Simulation summary

* SiO2 (space group Ima2): HSE06@PBE calculated direct band gap 7.690 eV [experimental value: SiO2 (P42/mnm): optical gap 8.75 eV (single crystal, 290 K, optical absorption threshold)]
* EuGe2-type CaSi₂: LAK formation enthalpy -0.3 eV atom⁻¹ [experimental value: CaSi2 (R-3m): formation enthalpy -113 kJ/mol (give or take 0.017, at 298 K, from vapour pressures by Knudsen effusion)]
* rhombohedral Sb (space group R-3m), (0001)-plane biaxial strain: -2.4%: PBE+D3 (remark: doubtful: the k-mesh, or the interpolation on it, may be too coarse) density of states within about 0.2 eV of the Fermi energy 0.150 states/eV per atom
* CoZrP2 (space group P4/nmm): GGA-PBEsol V/N 14 Å³/atom
* orthorhombic Al₂CuRu (space group Cmmm), (100)-plane biaxial strain: -0.5%: GGA-PBEsol density of states within about 0.4 eV of the Fermi energy 0.309 states/eV per atom, energy relative to the unstrained structure 0.476 meV per atom, mean in-plane stress σ_∥ (positive = tensile) -1.058 GPa
* zinc-blende CdS: GW (G0W0@LDA) calculated direct band gap 1.988 eV [experimental value: band gap 2.4 eV (zincblende, 300 K, direct)]
* triclinic CdGeO₇SiSn (space group P1), (001)-plane biaxial strain: -1%: GGA-PBE V/N 13 Å³/atom
* rhombohedral BaMgSe₂ (space group R-3m), under 2 GPa: GGA-PBE (V − V_0)/V_0 -3.989 %
* TiMo (space group Cmmm), +1% uniaxial strain along [010]: SCAN calculated band-gap energy 0.0 eV
* tetragonal CuLiS (space group P4₂/mmc): r²SCAN E − E(F-43m ordering) 17.12 meV per atom
* GaAlAsBi (space group I212121): GGA-PBEsol (remark: without LO-TO splitting) highest phonon wavenumber at q = 0 (without LO–TO splitting) 342 cm^-1
* trigonal ordered Mg₀.₂₅Cd₀.₂₅Zn₀.₅S (space group P3m1): PBE0@PBE calculated direct band gap 3.313 eV
* orthorhombic Si₂Zr (space group Fddd), (001)-plane biaxial strain: -1.5%: GGA-PBEsol density of states within about 0.2 eV of the Fermi energy 0.335 states/eV per atom, energy relative to the unstrained structure 7.559 meV per atom, mean in-plane stress σ_∥ (positive = tensile) -5.281 GPa
* layered Cs₃I₉Sb₂, biaxially strained by +2.4% in the (0001) plane, cell otherwise fixed: GGA-PBE average nearest-neighbor distance ⟨d_NN⟩ 3.285 angstrom, distance from iodine to the closest atom in its first coordination shell 2.918 angstrom, d_max from I to its first coordination shell 3.214 angstrom
* cubic BeF₂ (space group Fm-3m): GGA-PBEsol E − E(P3121) 827.6 meV per atom
* rhombohedral HfMgO₃ (space group R3c): GGA-PBEsol lowest ω_opt(Γ) (< 0 if imaginary) 158.0 cm^-1, ⟨ε_∞⟩ 4.100, orientationally averaged refractive index in the long-wavelength limit 2.025, signed birefringence (n_ε − n_ω) -0.023
* NbSnSe2Te2, sheet, +4.8% biaxial strain in its plane: LDA (remark: doubtful) vacuum work function 5.4 eV
* tetragonal LaMg₄Si₃ (space group P4/mmm): GGA-PBE density of states within about 0.2 eV of the Fermi energy 0.301 states/eV per atom
* tetragonal PPbSbZn₂ (space group P4mm): PW91 V/N 26 Å³/atom
* Tl2AgTiF6 (space group Fm-3m): GGA-PBE (remark: doubtful: the cells may be in different spin or electronic states, so their differences needn't come from the stated change) volumetric mass density 6.011 g/cm³, average nearest-neighbor distance ⟨d_NN⟩ 2.248 angstrom, lattice parameter a 9.085 angstrom, ⟨d_NN⟩ (Tl site, 12-fold coordination) 3.232 angstrom
* monoclinic NiPdPt₂Si₄ (space group Pm), (001)-plane biaxial strain: +1.5%: MACE-MPA-0 (machine-learned potential) energy relative to the unstrained structure 4.373 meV per atom, mean in-plane stress σ_∥ (positive = tensile) 3.169 GPa
* trigonal Bi₄GeTe₇ (space group P-3m1): HSE06@PBE calculated band-gap energy 0.7 eV [experimental value: band gap 0.21 eV (powder, temperature dependence of resistivity in the intrinsic region)]
* orthorhombic ordered Ta₀.₅Nb₀.₅N (space group Pmc2₁): r²SCAN calculated band-gap energy 0.0 eV
* rhombohedral Al₂LaO₆Ti (space group R32): r²SCAN calculated band-gap energy 0.0 eV
* orthorhombic BaO₃Si (space group Amm2): RPBE effective mass of electrons 0.42 m0
* trigonal PtSe₆SnV (space group P3m1): LDA density of states within about 0.2 eV of the Fermi energy 0.374 states/eV per atom, spin polarization near the Fermi level 68.77 %, largest on-site spin moment 1.312 Bohr magnetons
* HfS2, sheet, -1.5% biaxial strain in its plane: GGA-PBEsol lowest ω_opt(Γ) (< 0 if imaginary) 151.8 cm^-1
* orthorhombic MoNbRu₄Ti₂ (space group Pmmm), (100)-plane biaxial strain: -3.6%: r²SCAN density of states within about 0.2 eV of the Fermi energy 0.793 states/eV per atom, energy relative to the unstrained structure 51.67 meV per atom, mean in-plane stress σ_∥ (positive = tensile) -14.81 GPa
* cubic ScZr₃ (space group Pm-3m), applied [110]–[001] shear of +2.25%: GGA-PBEsol density of states at the Fermi level 1.607 states/eV per atom
* monoclinic ordered Sn₀.₃₇₅Ge₀.₆₂₅ (space group Pm), under 0.5 GPa: GGA-PBEsol density of states within about 0.4 eV of the Fermi energy 0.086 states/eV per atom
* Co2PdPtNi2 (space group P3m1), +1.6% uniaxial strain along [0001], other dimensions held: GGA-PBEsol average nearest-neighbor distance ⟨d_NN⟩ 2.492 angstrom, distance from platinum to the closest atom in its first coordination shell 2.607 angstrom, d_max from Pt to its first coordination shell 2.682 angstrom
* rock-salt OV (space group Fm-3m), (110)-plane biaxial strain: +3%: r²SCAN calculated band-gap energy 0.0 eV